First-principles data

Crystal & Symmetry & Case & Theory & Remark & Result & expt. \\
\hline
half-Heusler CoTiSb & - & neutral vacant Co site, 24-atom cell, from the pure elements & PET-OMat-S (machine-learned potential) & - & E_form 2.02 eV & - \\
orthorhombic PtSi & Pnma & (010) surface, 5.4 Å film & LDA & - & work function φ 4.98 eV & PtSi (Pnma): work function 4.97 eV \\
BiSbSTe2 & R3m, #160 & ultrathin sheet, 3 layers & PBE+D3(BJ) & doubtful & work function φ 3.99 eV & - \\
rhombohedral Sb2Se3 & R-3m & sheet, 2 layers & r2SCAN+D3(BJ) & - & ionization energy 5.34 eV & Sb2Se3 (orthorhombic, Pbnm setting, Pnma): ionisation energy 5.13 eV ((100) face, XPS valence band edge and secondary electron cut-off) \\
α-AlLiO2 & - & (11-20) surface, 4.2 Å film & HSE06@PBE & - & ionization energy 6.59 eV & - \\
platinum nickel silicide PtNiSi2 & Pmn2_1, #31 & (100) surface, 5.2 Å film & PBEsol & - & mean nearest-neighbor separation 2.288 Å; separation of the film's two opposite outermost atomic planes 3.389 Å; closest atom–atom distance 2.230 Å & - \\
zircon-type BNbO4 & - & neutral vacant B site, 36-atom cell, from the pure elements & r2SCAN & doubtful: it includes the strain energy of another functional's geometry & E_form 11.74 eV & - \\
Sn4Ge10SiC & Pm, #6 & - & LDA & - & density of states within about 0.4 eV of the Fermi energy 0.165 states/eV per atom & - \\